DFT results

(11-20) hexagonal Mo3Ru5 surface (P-6m2), 6.8 Å thick film by r²SCAN => WF 4.21 eV
tetragonal Ti3Pd4Sb4 (I-42m) by SCAN => calculated E_gap 0.84 eV
(110) tetragonal Y3Ag2In surface (P4/mmm), 10.2 Å thick film by PBEsol => near-Fermi-level density of states (DOS, window half-width ≈ 0.2 eV) 0.955 states/eV per atom
Sn3GeS3Se5 (P3m1), Cr substituting for Sn (site 2 of 3), 1 in 12 by r2SCAN+rVV10 => cell parameter a 3.692 angstrom, length of lattice vector c 24.27 angstrom, average distance from the dopant site to its 6 nearest neighbors 2.499 angstrom, change in average atomic volume -1.466 %
rhombohedral SrHgO2 (R-3m), Hg_{Sr} (q = 0), 28-atom supercell, referenced to the pure elements by MACE-MPA-0+D3(BJ) (machine-learned potential) => energy of formation 6.24 eV
tetragonal ordered GaP0.75Sb0.25 (I-42m) by LDA (remark: doubtful: it includes the strain energy of another functional's geometry) => formation energy per atom -0.29 eV atom⁻¹
Hf2ZrNi2Pd2As4 (Fmm2) by r²SCAN => volume 18.7 A^3/atom
(010) monoclinic Y2CrMnO6 surface (P21/c), 5.6 Å thick film by PBEsol (remark: not the ground state) => net magnetization 0.70 μB per atom
monoclinic Pd5Cu7 (C2/m) by PET-OMAD-S (machine-learned potential) => formation energy per atom -0.09 eV atom⁻¹
CrCo5 (Cm), (010) surface, 3.7 Å film by vdW-DF2 (remark: doubtful) => near-Fermi-level density of states (DOS, window half-width ≈ 0.2 eV) 1.404 states/eV per atom, degree of spin polarisation around EF -52.08 %, maximum spin magnetic moment on a single atom 1.634 μB
monoclinic ordered Pt2Ge0.2Si0.8 (C2/m) by MS1 => near-Fermi-level density of states (DOS, window half-width ≈ 0.4 eV) 0.259 states/eV per atom
(100) tetragonal FeGe2 surface (I4/mcm), 8.7 Å thick film by PBEsol+DMFT => calculated E_gap 0.00 eV; vs measured: bulk FeGe2 (I4/mcm): band gap 0 eV (metallic, no gap)
tetragonal VMo4Si10 (I4/mmm) by r²SCAN => cell parameter a 3.185 angstrom, length of lattice vector c 39.06 angstrom
tetragonal HfSeTe (I-4m2), Sb_{Se}, 1/8 substitution by r²SCAN => calculated energy gap between occupied and unoccupied states 0.000 eV
TaIr2Cu (P4/mmm), neutral Cu vacancy, 32-atom cell, from the pure elements by PBEsol => energy of formation 1.84 eV
Fe2Co5 (C2/m) by MEAM (force field) => volume 11.3 A^3/atom